r²SCAN+SOC gives Au$_{5}$Cu [P$\bar{6}$2m, hexagonal] a computed band gap E$_{g}$ of 0.00 eV.

rev-vdW-DF2 gives a (100)-cut slab of Co$_{5}$Ta$_{4}$ (about 12 Å thick ({110} on the underlying cubic axes), with Ru for the outermost Co) a computed band gap E$_{g}$ of 0.00 eV.

HSE06 hybrid DFT predicts that SrCa2Te3 [Immm] has a computed band gap E$_{g}$ of 2.37 eV.

LC-ωPBE gives LaO$_{8}$Sc$_{2}$Y [Cm, monoclinic] a computed band gap E$_{g}$ of 10.99 eV.

HSE06 hybrid DFT gives PdRh [P3m1, trigonal] a computed band gap E$_{g}$ of 0.00 eV.

HSE06 hybrid DFT gives the (11$\bar{2}$0) ordered InP$_{0.75}$As$_{0.25}$ surface [P3m1, trigonal] (4.2 Å film) a computed band gap E$_{g}$ of 2.65 eV.

HSE06 hybrid DFT gives the (0001) OSn$_{2}$Ti$_{6}$ surface [P$\bar{3}$m1, trigonal] (4.7 Å film) a computed band gap E$_{g}$ of 0.00 eV.

r2SCAN meta-GGA predicts that VZn5Pt3 [Imm2] has a computed band gap E$_{g}$ of 0.00 eV.

DFT (PBEsol) gives the (110) BaInPd surface [P2$_{1}$3, cubic] (10.1 Å film) a computed band gap E$_{g}$ of 0.00 eV.

HSE12s+SOC gives ordered Mg$_{0.5}$Zn$_{2.5}$Pd [C2/m, monoclinic] a computed band gap E$_{g}$ of 0.00 eV.

HSE06 hybrid DFT gives the (010) surface of Ge3Se4 [C2/m] (3.7 Å film) a computed band gap E$_{g}$ of 0.00 eV.

BEEF-vdW gives FSeTl$_{3}$ [P2$_{1}$/m, monoclinic] a computed band gap E$_{g}$ of 0.51 eV.

PBEsol+U predicts that HoCuAs2 [P4/nmm] has a computed band gap E$_{g}$ of 0.00 eV.

GW (G₀W₀@r²SCAN) predicts that Ga4P3Bi [P-43m] has a computed band gap E$_{g}$ of 0.66 eV.

HSE06 hybrid DFT predicts that the (100) AgO$_{6}$V$_{2}$ surface [P$\bar{1}$, triclinic] (10.4 Å film) has a computed band gap E$_{g}$ of 1.53 eV.

DFT-LDA predicts that a 2D sheet of Pt$_{2}$S$_{2}$Se$_{4}$Zr [Cm, monoclinic] (1 layer) has a computed band gap E$_{g}$ of 0.84 eV.

HSE12s predicts that the (100) surface of Mg2Ir2Al [Immm] (7.8 Å film) has a computed band gap E$_{g}$ of 0.00 eV.

HSE06 hybrid DFT predicts that Ca$_{3}$Zn$_{11}$ [Immm, orthorhombic] has a computed band gap E$_{g}$ of 0.00 eV.

TM predicts that Mg$_{2}$Pd$_{2}$Sc [P$\bar{3}$m1, trigonal] has a computed band gap E$_{g}$ of 0.00 eV.

DD-PBE0 predicts that NPSr$_{2}$Zn [P2$_{1}$/m, monoclinic] has a computed band gap E$_{g}$ of 1.52 eV.

mBJ predicts that In2Al6AsPSb6 [Cm] has a computed band gap E$_{g}$ of 0.76 eV.

HSE06 hybrid DFT predicts that the (11$\bar{2}$0) La$_{2}$LuO$_{6}$Sc surface [P3m1, trigonal] (3.7 Å film) has a computed band gap E$_{g}$ of 3.81 eV.

DFT-LDA gives Cl$_{6}$Na$_{2}$Pd [R$\bar{3}$, rhombohedral] a computed band gap E$_{g}$ of 1.61 eV.

HSE06 hybrid DFT predicts that the (100) surface of PtAu3 [I4/mmm] (4.1 Å film) has a computed band gap E$_{g}$ of 0.00 eV.

HSE06 hybrid DFT predicts that SrTl$_{3}$ [Pm$\bar{3}$m, cubic] has a computed band gap E$_{g}$ of 0.00 eV.

DD-RSH-CAM predicts that Lu$_{2}$O$_{7}$Si$_{2}$ [P4$_{3}$2$_{1}$2, tetragonal] has a computed band gap E$_{g}$ of 9.03 eV. In the lab, Lu2O7Si2 (C2/m) shows an optical gap of 7.15 eV (10 K, exciton peak in synchrotron VUV luminescence excitation).

HSE06 hybrid DFT gives the (100) CuSr$_{2}$ surface [I4/mmm, tetragonal] (9.5 Å film) a computed band gap E$_{g}$ of 0.00 eV.

DFT (PBEsol) gives the (010) IrRh surface [Pmmn, orthorhombic] (11.4 Å film) a computed band gap E$_{g}$ of 0.00 eV.

HSE06 hybrid DFT gives the (0001) surface of MgIn2As2 [P63/mmc] (8.6 Å film) a computed band gap E$_{g}$ of 0.00 eV.

GW (G₀W₀@PBEsol) predicts that CdS$_{2}$SeZn$_{2}$ [R3m, rhombohedral] has a computed band gap E$_{g}$ of 1.64 eV.

HSE12 gives the (110) ordered FrBr$_{0.4}$I$_{0.6}$ surface [C2/m, monoclinic] (5.1 Å film) a computed band gap E$_{g}$ of 4.47 eV.

r2SCAN meta-GGA predicts that CsKS [Pnma, orthorhombic] has a computed band gap E$_{g}$ of 3.03 eV.